First-principles data

[vdW-DF-C09] Mo2WNbS8 (#25), As dopant on a S site (As_S) (next to 1 Mo and 2 Nb), 1 in 16 (remark: doubtful: it includes the strain energy of another functional's geometry): energy of substitution = 2.54 eV
[HSE06@PBE] MoW2S6 (#8), 2D form, 3 layers (remark: doubtful): CBM depth below vacuum = 3.83 eV
[HSE06@PBE] ordered GaTe0.5Se0.5 (#160): computed smallest direct gap = 0.992 eV; vs expt.: GaTe0.5Se0.5 (alloy, monoclinic, C2/m): band gap = 1.8 eV (nanostructure, photoluminescence)
[rSCAN] FeSi-type SnRh(0 0 1) slab, 5.1 Å film: near-Fermi-level density of states (DOS, window half-width ≈ 0.2 eV) = 0.505 states/eV per atom
[PBEsol] CuO (P42/mmc), (101) surface, 10.3 Å film: near-Fermi-level density of states (DOS, window half-width ≈ 0.2 eV) = 0.615 states/eV per atom
[optB88-vdW] lautite (CuAsS), neutral S vacancy (V_S), 24-atom cell, from the pure elements (remark: doubtful: it includes the strain energy of another functional's geometry): defect formation energy = 2.23 eV
[PBE+D3(BJ)] BiSbSeS2, 2D form (remark: doubtful: it includes the strain energy of another functional's geometry): E_mix (reference: BiSbS3 and BiSbSe3 sheets of the same type) = 4.317 meV/atom
[PBEsol] SnZrNb2O8 (#121): ΔHf = -2.55 eV atom⁻¹
[PBE] Al2CuIr (#47), neutral Ir vacancy (V_Ir), under -3% of biaxial strain in the (100) plane, 32-atom cell: mean outward NN displacement Δr around the defect = -0.055 Å, largest host-atom relaxation distance = 0.106 Å
[MACE-MPA-0 (machine-learned potential)] Ge7C (P-43m), O substituting for C, 1 in 4: energy of substitution = -3.13 eV
[PBE] Zn3STe2 (#8): computed band-gap energy = 0.60 eV
[r2SCAN+D4] Al2MgS4 (#166), 2D form, 2 layers: orientationally averaged effective hole mass (harmonic average) = 0.678 m₀
[PBEsol] MoTiC(11-20) slab (#156), 7.5 Å film: near-Fermi-level density of states (DOS, window half-width ≈ 0.2 eV) = 0.797 states/eV per atom
[PBEsol] InTi2N3(10-10) slab (#164), 8.0 Å film: near-Fermi-level density of states (DOS, window half-width ≈ 0.2 eV) = 0.295 states/eV per atom
[PBEsol] SnSiO4 (Cmmm), (010) surface, 9.7 Å film: average distance from each atom to its closest neighbor = 1.848 Å, vertical distance between the film's topmost and bottommost nuclei = 8.765 Å, shortest interatomic distance = 1.725 Å
[revPBE] GaLi2PTe, slab model of the (110) surface, about 10 Å thick (on the ordered crystal's own axes), with Cu for the outermost Li: computed band-gap energy = 0.00 eV
[SCAN] TaScLiS4 (#10): near-Fermi-level density of states (DOS, window half-width ≈ 0.4 eV) = 0.255 states/eV per atom
[PBE] ordered Hf0.5Zr0.5Si, slab model of the (100) surface, about 11 Å thick (on the ordered crystal's own axes), with Ti for the outermost Zr: average distance from each atom to its closest neighbor = 2.598 Å, vertical distance between the top and bottom atoms = 9.011 Å, separation between a replacement atom and the closest atom in the rest of the thin film = 2.540 Å
[SevenNet-l3i5+D3(BJ) (machine-learned potential)] ordered GaP0.5As0.5 (#160), neutral P vacancy (V_P) (site 2 of 2), 32-atom cell, from the pure elements: defect formation energy = 2.91 eV
[PBE] ordered HgS0.5Te0.5(11-20) slab (#160), 8.7 Å film: E_vac − E_VBM = 5.23 eV
[vdW-DF2] Al3CuNiPt (#160), Pb dopant on a Pt site (Pb_Pt), 25% Pb: near-Fermi-level density of states (DOS, window half-width ≈ 0.4 eV) = 0.465 states/eV per atom
[r2SCAN] BaSb2O6 (#162): ΔHf = -2.07 eV atom⁻¹
[PET-MAD-S 1.6+D3(BJ) (machine-learned potential)] ordered BaZr0.25Ti0.75O3 (#229) (remark: doubtful: the cell and its end members may not have kept one structure): energy of mixing ΔE_mix (reference states: BaTiO3 and BaZrO3, both in space group Pm-3m) = 6.628 meV/atom
[SCAN] rock-salt SnSe(1 1 0) slab (#225), 6.3 Å film: vacuum work function = 4.16 eV; vs expt.: SnSe (Pnma): work function = 3.9 eV
[PBEsol] Ti2CSi(1 0 0) slab (#44), 8.8 Å film: vacuum work function = 4.14 eV
[PBE] AuGa, (001) film, about 13 Å thick, with Al for the outermost Ga: near-Fermi-level density of states (DOS, window half-width ≈ 0.2 eV) = 0.348 states/eV per atom
[PBEsol] TaVO4 (#109): ΔHf = -2.63 eV atom⁻¹
[PBE] hcp Cu, neutral interstitial H (H_i), 36-atom cell: near-Fermi-level density of states (DOS, window half-width ≈ 0.4 eV) = 0.310 states/eV per atom
[MACE-MPA-0 (machine-learned potential)] CoSe (#129), 2D form, 1 layer (remark: doubtful: it includes the strain energy of another functional's geometry): ΔHf = -0.25 eV atom⁻¹
[Stillinger-Weber (force field)] Cd3Se2S (#44): average volume per atom = 26.7 Å^3/atom
[revPBE] Li2AgSn2, (001) film, about 10 Å thick (on the ordered crystal's own axes), with Cd for the outermost Li (remark: doubtful): near-Fermi-level density of states (DOS, window half-width ≈ 0.2 eV) = 0.530 states/eV per atom
[PBEsol] Ru3Pt (Imm2), (100) surface, 6.8 Å film: vacuum work function = 4.91 eV